Computed values

Within DFT-r2SCAN, the (100) surface of Nb5GaB2 (niobium gallium boride) (space group I4/mcm, no. 140) is found to have a specific surface energy of 2.82 J m⁻².

Within Meep, on r2SCAN with the gap of HSE06, Ca3Ga3TaSi2O14 (space group P321, no. 150) is found to have a wire grid polarizer contrast ratio at 193 nm of 5.8 dB and a TM transmittance of the wire-grid polarizer at 193 nm of 69 %.

Within r2SCAN+rVV10, Ag2CdGeSe4 (space group Pc, no. 7) is found to have an atomic volume of 26.0 Å³/atom.

Within HSE06, on the structure from r2SCAN+U, of the electrons alone, at long wavelengths, popovite (Cu5O2(AsO4)2) is found to have a refractive index from the HSE06 hybrid functional of 1.976 and a Δn (HSE06) of 0.174.

Within Boltzmann equation in the hybrid HSE06, Cd4Ge2O7(O3) (space group Imm2) (temperature: 300) is found to have a mean phonon thermal conductivity at 300 K from Boltzmann transport with the HSE06 hybrid functional of 2.57 W/mK, a HSE06 Boltzmann-transport lattice thermal conductivity κl along the poorest-conducting direction at 300 K of 2.37 W/mK, a ratio of κL along the most conductive direction to that along the least conductive at 300 K (Boltzmann transport, HSE06) of 1.18, a HSE06-BTE average phonon linewidth normalized by frequency at 300 K of 4.11 % and a coherence fraction κC/κL at 300 K (HSE06, BTE) of 8.71 %.

Within DFT-r2SCAN, Zr10Sn3Bi3 (space group P-62m) is found to have a formation energy of -0.53 eV atom⁻¹.

Within DFT-r2SCAN, Sc6InS3 (scandium indium sulfide) (space group P21/m, no. 11) (remark: the magnetic order is undecided) is found to have a magnetic moment per atom of 0.00 μB/atom.

Within DFT-HSE06, Ba3Y4O9 (space group R3) is found to have a high-frequency dielectric constant ε∞ of 3.69, a minimum optical phonon frequency at q = 0 of 39 cm⁻¹, a frequency of the highest optical mode at the Γ point (LO–TO splitting included) of 657 cm⁻¹ and a mean polar phonon frequency of 66 cm⁻¹.

Within DFT-r2SCAN, the Sr-Ni-Zn compound Sr4NiZn3 (space group Pmm2, no. 25) is found to have a width of the hyperbolic energy window of 0.00 eV, a C* value in CIELAB colour space of 4, a CIE L* of 82.6, a color coordinate a* of 1, a CIE b* of 4 and a lowest plasma energy Ep over electric-field directions of 2.30 eV.

Zr5Ga2C3 (zirconium gallium carbide) (space group R-3m, no. 166) was studied in DFT-r2SCAN, where its ρ_calc equals 6.46 g/cm³, its E_hull (compound itself excluded from the hull) equals 16 meV atom⁻¹, its E_coh equals 6.58 eV atom⁻¹ and its electronic density of states at the Fermi level N(EF) equals 0.26 per eV per atom.

Within r2SCAN+rVV10, the Zr-Pd compound ZrPd2 (space group Immm, no. 71) is found to have a B0 of 166 GPa.

In experiments on DyPtSi (Pnma), the volume is 18.26 Å³/atom (diffraction). DyPtSi (space group Pnma) was studied in DFT-r2SCAN, where its atomic volume equals 18.5 Å³/atom.